First-principles data

monoclinic LiPr(SO4)2 [P21/c] / DFT (r2SCAN) / electrons per atom (filled shells, Pr 5d): 1.1 / band centre from the valence band top (filled shells, Pr 5d): -4.13 eV / electrons per atom (filled shells, S 3p): 1.2 / band centre from the valence band top (filled shells, S 3p): -6.13 eV / electrons per atom (filled shells, O 2p): 4.9 / band centre from the valence band top (filled shells, O 2p): -2.80 eV
Heusler ErCu2In / DFT (r2SCAN) / volume: 17.4 Å³ per atom; vs observed: volume 17.58 Å³/atom (diffraction)
monoclinic Rb2CaUTe4 [P2/m] / r2SCAN+rVV10 / nearest neighbours (U–Te): 3.04 Å / nearest neighbours (Ca–Te): 3.18 Å / nearest neighbours (Rb–Te): 3.57 Å
tetragonal Na2BaGeTe4 [I-42m] / r2SCAN+rVV10 / energy above hull: 10 meV/atom / cohesive energy: 3.33 eV/atom / density: 4.94 g/cm³ / formation energy with spin-orbit coupling: -1.001 eV/atom